At the DFT-PBEsol level, CoNiGeSi (Pmm2, No. 25) (+2.4% isotropic strain within the (010) plane) shows a volume of 11.9 Å³/atom.

At the MACE-MPA-0 (machine-learned potential) level, Mg$_{2}$Ni (I4/mcm, No. 140) shows a volume of 17.4 Å³/atom. In the lab, Mg2Ni (P6222) shows a volume of 17.25 Å³/atom (diffraction).

According to DFT (LDA), TaMoS$_{4}$ (P$\bar{6}$m2, No. 187) has a volume of 17.5 Å³/atom.

At the DFT-PBE level, wurtzite AlSb (-2.4% isotropic strain within the (11$\bar{2}$0) plane) shows a volume of 29.3 Å³/atom. In experiments on unstrained AlSb (F-43m), the volume is 28.86 Å³/atom (diffraction).